[MACE-MPA-0 (machine-learned potential)] SrPbS2O8 [No. 26]: volume = 13.7 Å³/atom
[GFN1-xTB (tight binding)] AlIn2Ga3P6 [No. 8]: volume = 23.2 Å³/atom
[DFT (PBEsol)] SnGeSi6O16 [No. 5]: volume = 15.4 Å³/atom
[PET-MAD-S 1.6 (machine-learned potential)] fcc scandium: volume = 25.4 Å³/atom [measured: volume 23.41 Å³/atom (diffraction)]
[SevenNet-0 (machine-learned potential)] Cu2InAlO4 [C2/m]: volume = 12.3 Å³/atom
[PBE+D3(BJ)] V2CO2 [No. 119]: volume = 11.9 Å³/atom
[DFT (PBE)] CdMgZn2Se4 [No. 111]: volume = 25.9 Å³/atom
[PET-OMAD-S (machine-learned potential)] Ga2NP [No. 156]: volume = 15.5 Å³/atom